Calculated properties

When Ba8Sr23VO32 in P4/mmm is calculated with r²SCAN, the average volume per atom is 18.1 Å3/atom. When hexagonal Ti13In3 intermetallic in P-6m2 is calculated with r²SCAN, the average volume per atom is 18.0 Å3/atom. We ran r²SCAN on tetragonal calcium praseodymium tantalum nitride (CaPr2Ta2N6) in I4/mmm and found that its average volume per atom is 14.6 Å3/atom. We ran r²SCAN on cubic Co2AlSn intermetallic in Fm-3m and found that its average volume per atom is 13.2 Å3/atom. We ran r²SCAN on monoclinic Cu3GeP7 in P2_1/m and found that its average volume per atom is 16.5 Å3/atom. When SrTm2O4 in Pnma is calculated with r2SCAN+rVV10, the average volume per atom is 13.8 Å3/atom. In experiments on it, the volume is 14.26 Å³/atom (diffraction). We ran r2SCAN+rVV10 on hexagonal Pr3TaO4Cl6 in P6_3/m and found that its average volume per atom is 19.9 Å3/atom. When orthorhombic NbNi2Ir intermetallic in Cmcm is calculated with r²SCAN, the average volume per atom is 13.0 Å3/atom. We ran r²SCAN on orthorhombic Ho5AsS4 in Immm and found that its average volume per atom is 21.2 Å3/atom. We ran r2SCAN+rVV10 on trigonal sodium rhenium bromide (Na2ReBr6) in P-31m and found that its average volume per atom is 29.6 Å3/atom. When ZnIn2SnP4 in I-4 is calculated with r2SCAN+rVV10, the average volume per atom is 23.9 Å3/atom. When ScAgAl5 in P4/mmm is calculated with r²SCAN, the average volume per atom is 17.8 Å3/atom. We ran r2SCAN+rVV10 on tetragonal magnesium mercury sulfide (MgHgS2) in I-42d and found that its average volume per atom is 23.9 Å3/atom. We ran r²SCAN on orthorhombic yttrium cadmium silicide (Y16CdSi31) in Fmm2 (without spin polarization) and found that its average volume per atom is 19.3 Å3/atom. When Mn3Co4Ga in Imm2 is calculated with r²SCAN, the average volume per atom is 12.2 Å3/atom. When monoclinic Ba3Zn2Ga intermetallic in C2/c is calculated with r²SCAN, the average volume per atom is 34.5 Å3/atom.